Computed values

In3Al2P2As3 in R3m; GGA-PBEsol; atomic volume 24.9 A^3/atom
monoclinic Mg3CuS3Se in Cm; HSE06 hybrid DFT; atomic volume 22.3 A^3/atom
triclinic Zn4Si3GeN8 in P1, at 1.5 GPa; r2SCAN meta-GGA; atomic volume 10.5 A^3/atom
tetragonal LaScNb2O8 in I-4; HSE06 hybrid DFT; atomic volume 12.5 A^3/atom
trigonal TaSnSSe3 in P3m1; rVV10; atomic volume 23.7 A^3/atom
CdTiN2 in R-3m; r2SCAN+SOC; atomic volume 11.3 A^3/atom
hexagonal SeO3 (selenium trioxide) in P6_322; PET-OMat-S (machine-learned potential); atomic volume 9.8 A^3/atom [observed: SeO3 (P-421c): volume 15.32 Å³/atom (diffraction)]
Co2CdGe2 in C2/m; PET-OMat-S (machine-learned potential); atomic volume 15.4 A^3/atom
InAlTe2 in C2/m; HSE06 hybrid DFT; atomic volume 39.0 A^3/atom
Cs2AgRhCl6 in Fm-3m; TM; atomic volume 25.7 A^3/atom
tetragonal TaPd in P4/nmm, uniaxial strain ∥ [100]: +1.6%; MS-B86bl; atomic volume 16.3 A^3/atom
PdPt2TeS5 in Cm; rVV10; atomic volume 20.7 A^3/atom
rhombohedral CdCN2 (cadmium cyanamide) in R-3m, biaxially strained by -0.8% in the (11-20) plane; GGA-PBEsol; atomic volume 12.9 A^3/atom [observed: unstrained CdCN2 (R-3m): volume 13.10 Å³/atom (diffraction)]
BaLaIr2Ge6 in Amm2; GGA-PBEsol; atomic volume 20.1 A^3/atom
orthorhombic Ni2CuAl in Pmmm; MS-B86bl; atomic volume 11.3 A^3/atom
hexagonal TaAuCo in P6_3/mmc; r2SCAN meta-GGA; atomic volume 14.9 A^3/atom
tetragonal LaZn4Si3 in P4/mmm; r2SCAN meta-GGA; atomic volume 17.9 A^3/atom
LuTaN2O in Ima2; SevenNet-0 (machine-learned potential); atomic volume 12.3 A^3/atom
rhombohedral W4Mo3 in R-3m; r2SCAN+D3(BJ)+SOC; atomic volume 15.6 A^3/atom
monoclinic MgCdZnSe3 in Cm; HISS; atomic volume 25.7 A^3/atom
cubic antiperovskite Ca3SnO, biaxially strained by +0.75% in the (111) plane; optB88-vdW; atomic volume 22.5 A^3/atom [observed: unstrained Ca3SnO (Pm-3m): volume 22.59 Å³/atom (diffraction)]
LiTaOsSi in F-43m; r2SCAN meta-GGA; atomic volume 13.8 A^3/atom
tetragonal Rb2NbF4 in I4/mmm; PET-MAD-S 1.6 (machine-learned potential); atomic volume 18.3 A^3/atom
Hg5SeTe4 in Imm2; vdW-DF-cx; atomic volume 33.8 A^3/atom